Simulation summary

| Formula | Symmetry | Case | Theory | Remark | V/N [A^3/atom] | observed |
|---|---|---|---|---|---|---|
| δ-Pd2Al3 | - | - | DFT (r2SCAN) | - | 15.9 | - |
| YScSn2 | Pm | - | hybrid DFT (HSE06) | - | 25.6 | - |
| BaAg2Sn3 | P6/mmm, no. 191 | - | HSEsol | - | 26.0 | - |
| Sc3SiC | Pm-3m | - | DFT (PBEsol) | - | 16.8 | - |
| Hg2ZnTe3 | Imm2, no. 44 | - | DFT (PBEsol) | - | 32.1 | - |
| Zn2Y2Cu2As3P | Cm, no. 8 | ε_biax = +2% in the (001) plane | hybrid DFT (HSE06) | - | 19.7 | - |
| Ba2SrH3O3Br3 | R3, no. 146 | - | r2SCAN+D4 | - | 21.0 | - |
| Al3VO4Cl4 | Fmm2 | - | HSE06+D3(BJ) | - | 14.8 | - |
| V3WAl2C2 | P3m1, no. 156 | - | PET-OMat-S (machine-learned potential) | - | 12.4 | - |
| Cs3NbSe3Te | R3m, no. 160 | - | DFT (r2SCAN) | - | 42.5 | - |
| Ta5Cu | Cmmm, no. 65 | - | DFT (r2SCAN) | - | 17.1 | - |
| AuFeO2 | R-3m | - | DFT (r2SCAN) | - | 12.4 | - |
| KLiCdO2 | P3m1, no. 156 | - | PET-MAD-S 1.6 (machine-learned potential) | - | 14.5 | - |
| Hg4Se3Te | R3m, no. 160 | ε_biax = -1.2% in the (11-20) plane | hybrid DFT (HSE06) | - | 30.5 | - |
| CdHgSe2 | Cm, no. 8 | - | DFT (PBEsol) | - | 28.5 | - |
| Mn2Fe7 | P-31m, no. 162 | - | PET-OMat-S (machine-learned potential) | not the ground state | 10.8 | - |
| YGaCO | R-3m, no. 166 | - | CHGNet 0.3.0 (machine-learned potential) | - | 14.1 | - |
| V5Ni | Cmmm, no. 65 | pressurized to 1.5 GPa | MEAM (force field) | - | 13.1 | - |
| 3R-molybdenum diselenide | R3m, no. 160 | uniaxial [11-20] strain of +1.5% | rev-vdW-DF2 | - | 20.7 | - |
| antiperovskite Li3TeH | - | - | DFT (r2SCAN) | - | 14.8 | - |
| HfPb | Cmcm, no. 63 | - | DFT (r2SCAN) | doubtful | 24.4 | - |
| Sr2AlO4 | I4/mmm, no. 139 | - | DFT (PBEsol) | - | 12.6 | - |
| Al2PSb | Cm | - | HISS | - | 24.3 | - |
| PbHg2ZnTe2S2 | Pmm2 | - | DFT (PBEsol) | - | 30.1 | - |
| Ag2CdGeTe4 | I-42m, no. 121 | - | PET-OMAD-S (machine-learned potential) | - | 31.4 | - |
| barium trisulfide | P-42_1m, no. 113 | - | HISS | - | 24.8 | BaS3 (P21212): volume 24.16 Å³/atom (diffraction) |
| Pd2Ga3 | P-3m1, no. 164 | - | LAK | - | 17.2 | - |
| rhodium(III) bromide | C2/m, no. 12 | pressurized to 4 GPa | r2SCAN+D3(BJ) | - | 23.2 | - |
| PdSnF6 | R-3, no. 148 | ε_biax = +0.75% in the (0001) plane | PET-MAD-S 1.6 (machine-learned potential) | - | 14.3 | - |
| InAlPAs | P3m1, no. 156 | - | GFN1-xTB (tight binding) | - | 23.7 | - |
| Ta2NbAsP2 | Amm2 | -3% uniaxial strain along [001] | MACE-MPA-0 (machine-learned potential) | - | 15.9 | - |
| La3YS6 | P3m1, no. 156 | - | DFT (r2SCAN) | - | 26.1 | - |